Calculated properties

r2SCAN gives NaAuAs in P63/mmc, No. 194 a formation enthalpy of -0.35 eV per atom.

r²SCAN+rVV10 gives Ba2YGaTe5 in Cmc21, No. 36 a formation enthalpy of -1.55 eV per atom.

HSE06 predicts that LuHfNbO6 in Pc, No. 7 has a formation enthalpy of -3.33 eV per atom.

PBE gives U2Au2Bi in I4/mmm, No. 139 a formation enthalpy of -0.04 eV per atom.

r2SCAN predicts that dicesium oxide (Cs2O) in Pnma, No. 62 has a formation enthalpy of -1.06 eV per atom. When Cs2O (hexagonal, R-3m) is measured, the formation enthalpy is -346 kJ/mol (298 K).

r2SCAN predicts that Ti5Ge3 in P63/mcm, No. 193 has a formation enthalpy of -0.75 eV per atom. Measurements on Ti5Ge3 (P63/mcm) find a formation enthalpy of -558.4 kJ/mol, or -0.7234 eV/atom (powder, 298 K, Knudsen effusion mass spectrometry).

PBE gives CsCuF4 in P4/mmm a formation enthalpy of -1.92 eV per atom.

PBEsol predicts that SrAl2ThO6 in I4/mmm, No. 139 has a formation enthalpy of -3.34 eV per atom.

r2SCAN predicts that Y2Co2ZnSi3 in Amm2 has a formation enthalpy of -0.72 eV per atom.

r2SCAN gives RaBaF4 in R-3m a formation enthalpy of -4.13 eV per atom.

r²SCAN+rVV10 predicts that La2O2Br in P4/nmm has a formation enthalpy of -3.23 eV per atom.

r2SCAN gives Sc4(SO4)5(S2O3) in P1, No. 1 a formation enthalpy of -2.15 eV per atom.

r2SCAN gives Li2Pd2In in P41212, No. 92 a formation enthalpy of -0.46 eV per atom.

rev-vdW-DF2 predicts that KAs4O6Br in P6/mmm, No. 191 has a formation enthalpy of -1.39 eV per atom.

r²SCAN+rVV10 gives CsPbBr3 in P4/mbm a formation enthalpy of -1.47 eV per atom.

r2SCAN predicts that NdIrSi3 in I4mm, No. 107 has a formation enthalpy of -0.86 eV per atom.

PBE predicts that YPd2 in Imma, No. 74 has a formation enthalpy of -0.77 eV per atom.

r2SCAN predicts that LiOsO2F2 in P2/c, No. 13 has a formation enthalpy of -1.93 eV per atom.

PBE predicts that Ta2WB5 in Cmcm, No. 63 has a formation enthalpy of -0.59 eV per atom.

r²SCAN+rVV10 predicts that KH4F5 in P422 has a formation enthalpy of -2.00 eV per atom.

PBE gives CsCrS2 in R-3m, No. 166 a formation enthalpy of -0.85 eV per atom.

r²SCAN+rVV10 predicts that TaBe4C3 in R-3m has a formation enthalpy of -0.36 eV per atom.

r²SCAN+U predicts that Ba3TiRe2O9 in Amm2 has a formation enthalpy of -2.74 eV per atom.

r²SCAN+U gives LiVMoCl6 in P312, No. 149 a formation enthalpy of -1.53 eV per atom.

r²SCANh predicts that Ca2ZnN2 in I4/mmm, No. 139 has a formation enthalpy of -0.84 eV per atom. In experiments on it, the formation enthalpy is -379 kJ/mol (298 K, calorimetry).

r²SCAN+U gives AgNi3Cl8 in P2/m, No. 10 a formation enthalpy of -0.89 eV per atom.

r²SCANh gives LaBiOSe2 in P4/nmm, No. 129 a formation enthalpy of -1.94 eV per atom.

r²SCAN+rVV10 predicts that EuHgBi2 in I4/mmm, No. 139 has a formation enthalpy of -0.57 eV per atom.

r2SCAN predicts that CrCoSiP in P21, No. 4 has a formation enthalpy of -0.29 eV per atom.

r2SCAN gives InSnS2 in R-3m a formation enthalpy of -0.44 eV per atom.

r2SCAN gives PbCu(AsO4)(OH) in Pnma, No. 62 a formation enthalpy of -1.23 eV per atom.

r2SCAN gives LaSbTe in Pnma, No. 62 a formation enthalpy of -1.49 eV per atom.